Calculated properties

According to PBE+D3(BJ), ordered AlTe0.5Se0.5 (No. 160) has a calculated E_gap of 0.98 eV.
According to LAK, Pb substituting for Bi in a sheet of BiSbS3 (1 in 4) (remark: doubtful) has an electron work function of 6.16 eV.
At the PBE level, Sb_Se in GeSSe (No. 9) (Sb doping level: 12.5%) shows a net magnetic moment of the simulation cell (spin only) of 0.999 Bohr magnetons and a maximum spin magnetic moment on a single atom of 0.257 Bohr magnetons.
Experimentally, YTaO4 (P2/c) has a volume of 12.25 Å³/atom (diffraction). At the SevenNet-l3i5 (machine-learned potential) level, M'-YTaO4 (No. 13) shows an atomic volume of 12.7 Å³/atom.
At the PBEsol level, a (0 1 0)-oriented surface of In2AlSb2As (No. 44) (d_slab = 13.3 Å) shows a conduction band minimum below the vacuum level of 4.11 eV.
At the PBEsol level, Ta3WN4 (Imm2) shows a calculated E_gap of 0.00 eV.
At the PBEsol level, Si_i^0 in ordered Hf0.25Zr0.75SiS (No. 107) (24 atoms per supercell, pure elements as reference) shows a defect formation energy of 4.83 eV.
According to PBEsol, a (11-20)-oriented surface of ordered MgTe0.25Se0.75 (No. 160) (d_slab = 4.3 Å) has an ionization potential (IP) of 6.07 eV.
At the LDA level, ordered ScGa0.5Al0.5S3 (No. 8) (remark: doubtful: it includes the strain energy of another functional's geometry) shows an E_f of -1.47 eV per atom.
Experimentally, GaP0.5As0.5 (alloy, F-43m) has a smallest direct gap of 2.04 eV (polycrystal, 1e+17 carriers per cm³, 300 K, electroreflectance). At the PW91 level, ordered GaP0.5As0.5 (No. 26) shows a calculated direct band gap of 0.825 eV.
According to r2SCAN+rVV10, TiSnSe4O12 (No. 2) (remark: doubtful: it includes the strain energy of another functional's geometry) has an energy of mixing ΔE_mix (reference states: SnSe2O6 and TiSe2O6, both in space group P21/c) of -0.929 meV/atom.
At the PBEsol level, N_O (next to 1 Ti) in ordered Hf0.5Ti0.5O2 (No. 11) (1 out of 32) shows a net magnetic moment of the simulation cell (spin only) of 1 Bohr magnetons and a maximum spin magnetic moment on a single atom of 0.476 Bohr magnetons.